Ba2RuNbO6 [P4/mmm], -1.5% biaxial strain in the (110) plane; DFT (PBEsol); volume: 12.9 Å³ per atom
nickel monosilicide (NiSi) [Pmmn], at 8 GPa; DFT (PBE) (remark: without LO-TO splitting); highest-frequency Γ mode without LO–TO splitting: 425 cm⁻¹ [observed: NiSi (Pnma): highest zone-centre phonon 398 cm⁻¹ (film, Raman scattering at room temperature)]
SiBiI [P3m1]; rev-vdW-DF2; volume: 30.3 Å³ per atom
wurtzite SiGe [P63mc], +1.2% biaxial strain in the (0001) plane; vdW-DF-cx; volume: 22.2 Å³ per atom
Cu [P4132]; DFT (PBE); average DOS within approximately ±0.4 eV of the Fermi level: 0.340 states/eV per atom
SRO (SrRuO3) [Pm-3m], on the lattice of SrHfO3; DFT (PBE); net spin moment: 0.48 μB per atom [observed: unstrained SrRuO3 (orthorhombic perovskite, Pnma): saturation moment per atom 0.32 μB (single crystal, magnetization)]
Cd4SnSiO8 [I-4], +0.75% uniaxial strain along [001]; HSE06@PBE; theoretical band-gap energy: 2.48 eV
GeSi4C7 [P-6]; PBE+D3(BJ); a: 5.218 Å; lattice parameter c: 6.585 Å; volumetric mass density: 2.877 g cm⁻³; average nearest-neighbour interatomic distance: 1.672 Å
Sn3GeO8 [C2/m], -1.6% uniaxial strain along [010]; DFT (PBEsol); a: 9.364 Å; lattice parameter b: 6.177 Å; lattice parameter c: 4.741 Å; volumetric mass density: 6.742 g cm⁻³; average nearest-neighbour interatomic distance: 1.963 Å; minimum first-shell coordination distance d_min of Sn: 2.020 Å
arsenic triselenide (As2Se3), atomically thin sheet, on the lattice of Sb2Se3; rSCAN; electron affinity (EA): 5.28 eV
Ge2Pb3C3Sn2 [P3m1]; DFT-LDA (remark: doubtful: it includes the strain energy of another functional's geometry); ΔE_f: 0.97 eV/atom
Ge2In2STe4 [Cm], at 2 GPa; r2SCAN meta-GGA; theoretical band-gap energy: 0.00 eV